DFT results

When TiVC2 [R-3m] is calculated with r²SCAN, the V/N is 9.5 A^3/atom. We ran r²SCAN on Li3IrB2C2 [R-3m] and found that its V/N is 9.0 A^3/atom. We ran r²SCAN on filled skutterudite LaOs4P12 [Im-3] and found that its V/N is 15.7 A^3/atom. When LiIrSn [Cmcm] is calculated with r²SCAN, the V/N is 18.0 A^3/atom. We ran r²SCAN on K2MgF4 [I4/mmm] and found that its V/N is 14.7 A^3/atom. When MnO(H2AsO4)(OH) [P2_1] is calculated with r²SCAN+rVV10, the V/N is 9.5 A^3/atom. We ran rev-vdW-DF2 on indium bismuthide (InBi) [P4/nmm] and found that its V/N is 30.4 A^3/atom. Experimentally, it has a volume of 29.88 Å³/atom (diffraction). When Ti3CO [Imm2] is calculated with r²SCAN, the V/N is 11.7 A^3/atom.